Computed values

Task: estimate the DFT-PBEsol result for a 10 µm zinc-blende SiC layer doped at 1×10¹⁶ cm⁻³.
Answer: energy of formation from the binary constituents 0.0 meV atom⁻¹

Task: estimate the DFT-r2SCAN result for defect chalcopyrite mercury indium selenide.
Answer: formation enthalpy -0.60 eV atom⁻¹

Task: estimate the DFT-PBE result for La6InN3 (001) in No. 38.
Answer: surface formation energy 0.46 J m⁻²

Q: What does DFT-r2SCAN give for La2Ru2Pb in No. 65?
A: The density is 8.87 g/cm³, the cohesive energy (E_coh) is 5.03 eV atom⁻¹ and the N(EF) is 0.643 per eV per atom.

Q: What does PET-MAD, harmonic, on a structure that the potential relaxed and DFT didn't give for PtSi39 in No. 82 (element: Pt)?
A: The MLIP-predicted per-axis RMS thermal displacement of Pt atoms at 298 K is 0.082 Å.

Q: What does DFT-r2SCAN give for Chevrel-phase YMo6S8 in No. 148?
A: The volume is 18.2 A^3/atom.

Task: estimate the DFT-r2SCAN result for Er2ZrNi2 in No. 148 (remark: 4f levels left out).
Answer: calculated energy gap 0.00 eV

Task: estimate the VASP (PBE) result for a silicon (111) surface strained by +2% with fluorine on two thirds of its sites and CN on the rest.
Answer: ΔE_graft -0.556 eV per site and ionization potential 7.60 eV

Q: What does DFT-r2SCAN give for Sc4Pd3 in No. 139?
A: The highest magnetic moment on any atom is 0.35 Bohr magnetons, the Js is 0.00 T, the absolute spin polarisation at the Fermi level is 0.0 % and the energy of the lowest non-ferromagnetic order relative to the ferromagnetic state is -10 meV per magnetic atom.

Task: estimate the DFT-r2SCAN result for Os3B4 in P63/mmc.
Answer: formation enthalpy -0.28 eV atom⁻¹

When MgV2O6 (C2/m) is measured, the volume is 11.28 Å³/atom (diffraction).
Q: What does DFT-r2SCAN give for brannerite-type magnesium metavanadate?
A: The volume is 11.2 A^3/atom.

Q: What does DFT-r2SCAN give for LiPdZn in No. 65?
A: The magnetic moment per atom is 0.00 μ_B/atom.

Q: What does our DFT code (PBEsol) give for SiO2: α-quartz with 1 B and 2 N added, and 1 O and 1 Si removed, structure a9fe6a?
A: The energy change from the start is -1.74 eV.

Q: What does DFT-r2SCAN give for Fe2PdCuSb2 in No. 51?
A: The highest magnetic moment on any atom is 2.88 Bohr magnetons, the Js is 0.64 T, the absolute spin polarisation at the Fermi level is 20 % and the energy of the lowest non-ferromagnetic order relative to the ferromagnetic state is 13 meV per magnetic atom.

Task: estimate the VASP (PBEsol) result for BP, doped with 10^19.3 cm⁻³ Be, grown at 1100 °C with anion share 1.
Answer: log10 of the free hole concentration p in cm⁻³ 19.30, thermal ionisation energy of the acceptor 0.0710 eV, log10 dopant solubility [cm^-3] 18.76 and dopant chemical potential relative to saturation 0.214 eV

Task: estimate the DFT-r2SCAN result for KAg2Cu3S3 in No. 63.
Answer: magnetic moment per atom 0.00 μ_B/atom

Q: What does r2SCAN+rVV10 give for Y3Ni4I in No. 187 (remark: the magnetic order is undecided)?
A: The highest magnetic moment on any atom is 0.45 Bohr magnetons, the Js is 0.00 T, the absolute spin polarisation at the Fermi level is 0.0 % and the energy of the lowest non-ferromagnetic order relative to the ferromagnetic state is -1 meV per magnetic atom.

Experiment gives Cu2SiTe3 (cubic) a density of 5.47 g/cm³ (possibly tetragonal).
Task: estimate the DFT-r2SCAN result for Cu2SiTe3 in No. 9.
Answer: density 5.73 g/cm³, energy relative to competing phases 19 meV atom⁻¹ and cohesive energy (E_coh) 3.32 eV atom⁻¹

Q: What does learned potential, on a structure that it relaxed and DFT didn't give for LaRhIn2 (112) in No. 63?
A: The machine-learning force field (MLFF) adsorption energy ΔE_ads of C at a geometry relaxed only with the MLFF is 3.17 eV, the CH3 adsorption energy from a machine learning potential (structure relaxed with that potential, not DFT) is 0.54 eV and the C adsorption energy minus CH3 adsorption energy from a machine-learned potential (geometry optimised with that potential, not DFT) is 2.63 eV.

Q: What does DFT-PBE give for PdCu2 in P-3m1?
A: The formation enthalpy is -0.05 eV atom⁻¹.

Q: What does HSE06 defect energies with mass action give for WSe2 with a WS2 content of 30% and niobium doping of 10^19.2 cm⁻³, for a growth temperature of 650 °C and an anion share of 0.7 (remark: in holes, at the solubility limit)?
A: The log10 of the doping limit per cubic centimeter is 20.51.

Q: What does VASP (PBEsol) give for Nb-doped WS2 (10^20 cm⁻³) grown at 1100 °C with an anion share of 0.3 (remark: an upper limit)?
A: The log10 of the compensating charge concentration in cm⁻³ is 12.

Q: What does r2SCAN+rVV10 give for FeB-type YPt (100)?
A: The surface formation energy is 1.65 J m⁻².

Q: What does the study of doping limits (r2SCAN+rVV10, against HSE06's band edges) give for NaGaTe2 in I-42d?
A: The n-type doping limit below the conduction band minimum is 1.01 eV.